DFT results

orthorhombic Mn2ZrSe4 (space group Cmmm, orthorhombic)
functional: r2SCAN
volume: 22.8 Å³/atom

tetragonal K4Cr3F12 (space group P4/mmm, tetragonal)
functional: PBE
volume: 14.8 Å³/atom

NaCl-type YBi
functional: PBE
volume: 31.8 Å³/atom

trigonal RbAg3S2 (space group P-3m1, trigonal)
functional: r2SCAN
volume: 29.0 Å³/atom
experimental value: RbAg3S2 (C2/m): volume = 23.08 Å³/atom (diffraction)

Fe2Ga2S5 (space group P-3m1)
functional: r²SCAN+rVV10
volume: 18.9 Å³/atom

trigonal ArCr2CF2 (space group P-3m1, trigonal)
functional: r²SCAN+rVV10
volume: 13.3 Å³/atom

tetragonal Sc2MgGa2 (space group P4/mbm, tetragonal)
functional: PBE
volume: 20.1 Å³/atom
experimental value: volume = 20.07 Å³/atom (293 K, diffraction)

tetragonal Mn3CrO4 (space group P-42m, tetragonal)
functional: r²SCAN+U
volume: 12.6 Å³/atom

tetragonal BaSr2TeO6 (space group I-4, tetragonal)
functional: r2SCAN
volume: 15.4 Å³/atom

orthorhombic CsBiO2 (space group Pbcm, orthorhombic)
functional: r²SCAN+rVV10
volume: 23.9 Å³/atom

monoclinic CsNiSn2O6 (space group C2/m, monoclinic)
functional: r2SCAN
volume: 17.8 Å³/atom

β-CdUO4
functional: PBE
volume: 14.7 Å³/atom
experimental value: volume = 14.09 Å³/atom (diffraction)

triclinic TmCuW2O8 (space group P-1, triclinic)
functional: r2SCAN
volume: 12.6 Å³/atom
experimental value: TmCuW2O8 (P2/c): volume = 12.11 Å³/atom (diffraction)

orthorhombic EuAu2In (space group Cmcm, orthorhombic)
functional: PBE
volume: 24.1 Å³/atom

cubic UOsSn (space group F-43m, cubic)
functional: PBE
volume: 23.5 Å³/atom

rhombohedral LuInIr2S6 (space group R3, rhombohedral)
functional: r2SCAN
volume: 19.6 Å³/atom

tetragonal Lu4In2O (space group I4/mmm, tetragonal)
functional: r2SCAN
volume: 23.2 Å³/atom

tetragonal KAlTiO4 (space group I-4, tetragonal)
functional: r2SCAN
volume: 17.4 Å³/atom

orthorhombic RaZrS3 (space group Cmc21, orthorhombic)
functional: r²SCAN+rVV10
volume: 26.1 Å³/atom

monoclinic Rb2CuAuI6 (space group C2/m, monoclinic)
functional: HSEsol
volume: 39.5 Å³/atom

monoclinic IrSbP (space group P21/c, monoclinic)
functional: r2SCAN
volume: 18.6 Å³/atom

CuTa3S6 (space group P6322)
functional: r2SCAN
volume: 17.8 Å³/atom

tetragonal Rb2MgI4 (space group I4/mmm, tetragonal)
functional: HSEsol
volume: 42.5 Å³/atom

breithauptite (NiSb) (space group P63/mmc)
functional: r2SCAN
volume: 17.1 Å³/atom
experimental value: volume = 17.22 Å³/atom (diffraction)